Computed values

Ag2Mn2Ge2O7 [Ama2]; PBE+U; lattice constant a: 14.48 Å; lattice constant b: 9.990 Å; lattice constant c: 5.360 Å
GaAl2 [P-3m1], +3% uniaxial strain along [0001]; PET-OMAD-S (machine-learned potential); volume: 16.6 Å³/atom
osbornite (TiN); revPBE; elastic constant C44: 161.9 GPa; vs expt.: C44 163 GPa (cubic)
CuPt-ordered GaP0.5As0.5; HSE06@PBE; computed band gap: 1.48 eV; vs expt.: GaP0.5As0.5 (alloy, F-43m): band gap 2.0 eV (300 K)
rhombohedral ordered GeZr0.5Ti0.5O3 [#160], -2.4% uniaxial strain along [0001]; HSE06; computed band gap: 3.56 eV
rhombohedral LiSbS2 [#166], -1% uniaxial strain along [11-20]; PBEsol; lattice constant c: 18.58 Å; density: 4.066 g/cm³; mean distance to the nearest neighbour: 2.679 Å; shortest distance from Sb to its first shell of neighbours: 2.731 Å; longest distance from Sb to its first shell of neighbours: 2.737 Å; mean transverse strain: 0.268 %
TlPbI3 [Cmcm], +1.5% shear strain between [001] and [100]; PBE; mean electron effective mass: 0.37 m_e
hexagonal Ga6Ir6Mg [#191], at 4 GPa; LDA; computed band gap: 0.00 eV
tetragonal LuOCl [#129]; PBEsol (remark: doubtful); hole mass (harmonic mean over directions): 0.966 m_e
wurtzite CdO [#186], +1% biaxial strain in the (0001) plane; PBEsol; lowest optical phonon at the zone centre (negative if imaginary): 57.51 cm⁻¹
monoclinic ordered TiVSi1.5Ge0.5 [#6], -2.4% uniaxial strain along [100]; r2SCAN; lattice constant a: 4.789 Å; lattice constant b: 3.657 Å; lattice constant c: 6.411 Å; density: 5.244 g/cm³; mean distance to the nearest neighbour: 2.443 Å; shortest distance from Ti to its first shell of neighbours: 2.459 Å
monoclinic ordered Hf0.5Zr0.5O2 [#7]; GW (G₀W₀@PBE); computed smallest direct gap: 5.429 eV
trigonal ordered Ga0.5Al1.5BN3 [#157]; PBEsol+D3(BJ) (remark: doubtful: it includes the strain energy of another functional's geometry); formation energy: -1.12 eV/atom
cubic ZnLi [#221]; PBE; density of states within about 0.2 eV of the Fermi level: 0.321 states/eV per atom; mean Fermi velocity: 10.92 10⁵ m/s; energy relative to the Fd-3m structure: 63.25 meV/atom
orthorhombic ordered Mg0.5Cd0.5Se0.5Te0.5 [#25]; PBEsol; lowest optical phonon at the zone centre (negative if imaginary): 44.12 cm⁻¹
Fe9Pt2Pd [P4/mmm]; LDA; net magnetic moment: 1.93 μB/atom